How well do first-principles methods describe double perovskite Sr2YRuO6?

Curie-Weiss temperature
- calculated, DFT-r2SCAN: -199 K
- measured: -292 K